First-principles data

Formula, Symmetry, expt., Method, Remark, Result
NdNiRu, Imma, -, DFT-r2SCAN, 4f moments left out; the magnetic order is undecided, maximum local magnetic moment 0.17 Bohr magnetons; J_s 0.04 T; Fermi-level spin polarization magnitude 11 %; energy advantage of parallel spin alignment over the best alternative arrangement 2 meV per magnetic atom
NiPdO2, R-3m, -, DFT-r2SCAN, the magnetic order is undecided, maximum local magnetic moment 1.03 Bohr magnetons; J_s 0.28 T; Fermi-level spin polarization magnitude 74 %; energy advantage of parallel spin alignment over the best alternative arrangement 2 meV per magnetic atom
MgCrN2, "R-3m, no. 166", -, r2SCAN+rVV10, -, maximum local magnetic moment 1.87 Bohr magnetons; J_s 0.64 T; Fermi-level spin polarization magnitude 100 %; energy advantage of parallel spin alignment over the best alternative arrangement 7 meV per magnetic atom
Mn2CoGe, "Imm2, no. 44", "Mn2CoGe (F-43m): saturation moment per atom 0.7475 μB (polycrystal, 5 K, SQUID)", DFT-r2SCAN, -, maximum local magnetic moment 3.50 Bohr magnetons; J_s 0.00 T; Fermi-level spin polarization magnitude 0.00 %; energy advantage of parallel spin alignment over the best alternative arrangement -43 meV per magnetic atom
Nb2Mn3Al, "P6_3/mmc, no. 194", -, DFT-r2SCAN, -, maximum local magnetic moment 2.85 Bohr magnetons; J_s 0.00 T; Fermi-level spin polarization magnitude 0.00 %; energy advantage of parallel spin alignment over the best alternative arrangement -185 meV per magnetic atom
BiRuO4, "P2_1/c, no. 14", -, DFT-r2SCAN, -, maximum local magnetic moment 1.26 Bohr magnetons; J_s 0.00 T; energy advantage of parallel spin alignment over the best alternative arrangement -162 meV per magnetic atom
Co3H, "P6_3/mmc, no. 194", -, DFT-r2SCAN, -, maximum local magnetic moment 2.00 Bohr magnetons; J_s 1.74 T; Fermi-level spin polarization magnitude 59 %; energy advantage of parallel spin alignment over the best alternative arrangement 147 meV per magnetic atom
Y12Ni6Sn, "Im-3, no. 204", -, DFT-r2SCAN, the magnetic order is undecided, maximum local magnetic moment 0.08 Bohr magnetons; J_s 0.04 T; Fermi-level spin polarization magnitude 13 %
PtSc7B24O48, "P1, no. 1", -, DFT-r2SCAN, the magnetic order is undecided, maximum local magnetic moment 0.49 Bohr magnetons; J_s 0.01 T; energy advantage of parallel spin alignment over the best alternative arrangement 0.0 meV per magnetic atom
CrSeI, "Pmmn, no. 59", -, r2SCAN+rVV10, the magnetic order is undecided, maximum local magnetic moment 2.94 Bohr magnetons; J_s 0.43 T; energy advantage of parallel spin alignment over the best alternative arrangement 0.0 meV per magnetic atom
NaUCl6, R3, -, r2SCAN+rVV10, the magnetic order is undecided, maximum local magnetic moment 1.09 Bohr magnetons; J_s 0.05 T; energy advantage of parallel spin alignment over the best alternative arrangement 0.0 meV per magnetic atom
HfFeSi, "Pnma, no. 62", -, DFT-r2SCAN, -, maximum local magnetic moment 2.25 Bohr magnetons; J_s 0.52 T; Fermi-level spin polarization magnitude 70 %
Ba2Nb15O32, R-3, -, DFT-r2SCAN, -, maximum local magnetic moment 0.17 Bohr magnetons; J_s 0.02 T; Fermi-level spin polarization magnitude 64 %
Dy5InAl2, I4/mcm, -, DFT-r2SCAN, 4f moments left out; the magnetic order is undecided, maximum local magnetic moment 0.08 Bohr magnetons; J_s 0.05 T; Fermi-level spin polarization magnitude 2 %
GdNi2Sn, "Fm-3m, no. 225", -, DFT-r2SCAN, the magnetic order is undecided, maximum local magnetic moment 7.03 Bohr magnetons; J_s 0.00 T; Fermi-level spin polarization magnitude 0.00 %; energy advantage of parallel spin alignment over the best alternative arrangement -2 meV per magnetic atom
Sr24GaIr7O48, "P-1, no. 2", -, DFT-r2SCAN, the magnetic order is undecided, maximum local magnetic moment 1.12 Bohr magnetons; J_s 0.08 T; Fermi-level spin polarization magnitude 51 %; energy advantage of parallel spin alignment over the best alternative arrangement -7 meV per magnetic atom
LaCrO3, Pnma, "ordered moment 2.8 μB (powder, for Cr, neutron diffraction)", DFT-HSE06, -, maximum local magnetic moment 2.40 Bohr magnetons; J_s 0.00 T; energy advantage of parallel spin alignment over the best alternative arrangement -62 meV per magnetic atom
copper(II) metavanadate (CuV2O6), "P-1, no. 2", "ordered moment 0.72 μB (for Cu, assuming one of two possible magnetic structures, extrapolated to 0 K, by neutron diffraction, on a powder)", r2SCAN+U, the magnetic order is undecided, maximum local magnetic moment 0.71 Bohr magnetons; J_s 0.11 T; energy advantage of parallel spin alignment over the best alternative arrangement 0.0 meV per magnetic atom
RuB26N27, "Cm, no. 8", -, r2SCAN+rVV10, the magnetic order is undecided, maximum local magnetic moment 0.52 Bohr magnetons; J_s 0.02 T; energy advantage of parallel spin alignment over the best alternative arrangement 0.0 meV per magnetic atom
RhPt2, "I4/mmm, no. 139", -, DFT-r2SCAN, -, maximum local magnetic moment 1.17 Bohr magnetons; J_s 0.52 T; Fermi-level spin polarization magnitude 11 %; energy advantage of parallel spin alignment over the best alternative arrangement 11 meV per magnetic atom
RuCu3Si8P12, "P1, no. 1", -, DFT-r2SCAN, -, maximum local magnetic moment 0.27 Bohr magnetons; J_s 0.00 T; energy advantage of parallel spin alignment over the best alternative arrangement -28 meV per magnetic atom
Na7Sr8Mn8CuH48, "Imm2, no. 44", -, DFT-r2SCAN, the magnetic order is undecided, maximum local magnetic moment 1.54 Bohr magnetons; J_s 0.11 T; energy advantage of parallel spin alignment over the best alternative arrangement -1 meV per magnetic atom
Ca3Al8OsO16, "P1, no. 1", -, DFT-r2SCAN, the magnetic order is undecided, maximum local magnetic moment 1.08 Bohr magnetons; J_s 0.08 T; energy advantage of parallel spin alignment over the best alternative arrangement 0.0 meV per magnetic atom
Hf9Mo4Fe, P63/mmc, -, DFT-r2SCAN, the magnetic order is undecided, maximum local magnetic moment 0.95 Bohr magnetons; J_s 0.05 T; Fermi-level spin polarization magnitude 9 %; energy advantage of parallel spin alignment over the best alternative arrangement -1 meV per magnetic atom